Simulation summary

wurtzite cadmium(II) telluride (space group P6_3mc), (11-20) in-plane biaxial strain of -1% | PBE0 | theoretical energy gap 2.17 eV [expt.: CdTe (P63mc): band gap 1.47 eV (film, UV-Vis absorption)]
orthorhombic Cd3 S2 Te1 (space group Cmc2_1), uniaxial strain ε = +3.6% along [100] | HSE06@PBE | theoretical energy gap 1.67 eV
orthorhombic ordered Sc0.4In0.4Al0.2N (space group Imm2), under +6.75% shear between [100] and [010] | LDA | theoretical energy gap 1.07 eV
trigonal C6 Si5 Sn1 (space group P3m1) | r²SCAN | theoretical energy gap 1.08 eV